{"compound": "GaTiTaO6", "space_group": "P42nm", "method": "r2SCAN with independent particles and HSE06's gap, at 589 nm", "refractive-index anisotropy Δn at 589 nm (when below the direct energy gap)": 0.136, "refractive index at 589 nm (for photon energies below the direct gap)": 2.28}
{"compound": "Cs2TiGe3O9", "space_group": "P63/m", "method": "r2SCAN+rVV10", "volume per atom [Å³ per atom]": 15.4, "experiment": "volume 15.46 Å³/atom (diffraction)"}
{"compound": "ordered MgSn0.5Si0.5N2", "space_group": "I-42m", "method": "DFT (r2SCAN)", "formation enthalpy [eV/atom]": -0.86}
{"compound": "Ba2BiNbO6", "space_group": "R-3", "method": "the Bethe-Salpeter equation for an X-ray absorption spectrum (on r2SCAN's bands)", "O K-edge XANES first-peak cross section (BSE) [Mb]": 1.40}
{"compound": "Cs3Ag3As2", "space_group": "R-3m", "method": "a model fitted to full electron-phonon transport (PBEsol, on bands fitted to HSE06's, with spin-orbit coupling)", "highest direction-averaged hole power factor (PF), modeled by a fit to full matrix elements [μW/(cm K²)]": 4.1}
{"compound": "Ba4Pd5PtP6", "space_group": "Immm", "method": "DFT (r2SCAN)", "formation enthalpy [eV/atom]": -0.95}
{"compound": "ZnAl2GeN4", "space_group": "I-42m", "method": "DFT (r2SCAN)", "lattice contribution to the thermal conductivity along a at 300 K (Boltzmann transport, r2SCAN functional) [W/m-K]": 82.09, "κL along b at 300 K (r2SCAN, phonon BTE) [W/m-K]": 82.09, "κph ∥ c (300 K, BTE, r2SCAN) [W/m-K]": 73.65, "phonon mean free path at which the normalized cumulative κL reaches 0.5 (BTE with r2SCAN, T = 300 K) [nm]": 334.7, "r2SCAN-BTE orientationally averaged lattice thermal conductivity at 300 K in the isotopically pure limit [W/m-K]": 86.87, "proportion of heat-carrying phonon scattering due to four-phonon interactions in an r2SCAN BTE calculation at 300 K [%]": 2.5}
{"compound": "Sc2Hf2N3", "space_group": "C2/m", "method": "DFT (r2SCAN)", "formation enthalpy [eV/atom]": -1.79}
{"compound": "TaNi3Pt4", "space_group": "I4/mmm", "method": "DFT (r2SCAN)", "volume per atom [Å³ per atom]": 13.8}
{"compound": "pyrochlore Lu2V2O7", "method": "hybrid DFT (HSE06)", "formation enthalpy [eV/atom]": -3.12}
{"compound": "SbTeSe4", "space_group": "P2/m", "method": "r2SCAN+rVV10", "volume per atom [Å³ per atom]": 27.0}
{"compound": "pyrochlore lutetium stannate", "method": "DD-r2SCANH with spin-orbit coupling", "calculated E_gap [eV]": 5.51}